Calculated properties

With r2SCAN, we obtain for Co2FeAl (Fm-3m) (-1.5% uniaxial strain along [111]) (remark: without LO-TO splitting) a top optical phonon of 381 cm⁻¹.
Calculations on trigonal B3As2Sb (P3m1) ((10-10)-plane biaxial strain: -0.75%) with PBEsol (remark: without LO-TO splitting) yield a top optical phonon of 705 cm⁻¹.
With rVV10, we obtain for Zr3TiP2Te4 (Pm) (remark: without LO-TO splitting) a top optical phonon of 351 cm⁻¹.
With rVV10, we obtain for monoclinic ZrSSe (P21/m) (+1.5% biaxial strain in (100), no Poisson relaxation) (remark: without LO-TO splitting) a top optical phonon of 293 cm⁻¹.
Calculations on tetragonal In4PAs3 (P-4m2) with PBEsol (remark: without LO-TO splitting) yield a top optical phonon of 298 cm⁻¹.
In the lab, unstrained Cu2CdGeSe4 (Pmn21) shows a highest zone-centre phonon of 277 cm⁻¹ (powder, 295 K, micro-Raman). With PET-OMAD-S (machine-learned potential), we obtain for tetragonal Cu2CdGeSe4 ((001)-plane biaxial strain: -3.6%) (remark: without LO-TO splitting) a top optical phonon of 268 cm⁻¹.
With PET-OMAD-S (machine-learned potential), we obtain for monoclinic copper indium scandium oxide (Cu2InScO4) (P2/m) (remark: without LO-TO splitting) a top optical phonon of 669 cm⁻¹.
Measurements on GaN (F-43m) find a highest zone-centre phonon of 552 cm⁻¹. With PET-OMat-S (machine-learned potential), we obtain for B1 GaN (remark: without LO-TO splitting) a top optical phonon of 207 cm⁻¹.
Calculations on orthorhombic Nb (Fddd) (+1.5% biaxial strain in (010), no Poisson relaxation) with r2SCAN (remark: without LO-TO splitting) yield a top optical phonon of 210 cm⁻¹.
Calculations on trigonal calcium magnesium antimonide (CaMg2Sb2) (P-3m1) (at 4 GPa) with PET-OMAD-S (machine-learned potential) (remark: without LO-TO splitting) yield a top optical phonon of 266 cm⁻¹.
Calculations on tetragonal AgIn3P2Se2 (P-4m2) with PET-OMAD-S (machine-learned potential) (remark: without LO-TO splitting) yield a top optical phonon of 318 cm⁻¹.
With HSE06, we obtain for tetragonal Rh-Ag compound RhAg5 (P4/mmm) (remark: without LO-TO splitting) a top optical phonon of 177 cm⁻¹.
Calculations on Heusler HfPd2Sn (Fm-3m) ((001)-plane biaxial strain: +0.8%) with PBEsol (remark: without LO-TO splitting) yield a top optical phonon of 151 cm⁻¹.
With PBEsol, we obtain for HfIr3 (Pm-3m) (+0.75% shear strain between [001] and [110]) (remark: without LO-TO splitting) a top optical phonon of 179 cm⁻¹.
With PBEsol, we obtain for RbKBr2 (Fm-3m) (remark: without LO-TO splitting) a top optical phonon of 88 cm⁻¹.
Calculations on Al2InP3 (P6322) (-3.6% biaxial strain in the (10-10) plane) with PBEsol (remark: without LO-TO splitting) yield a top optical phonon of 389 cm⁻¹.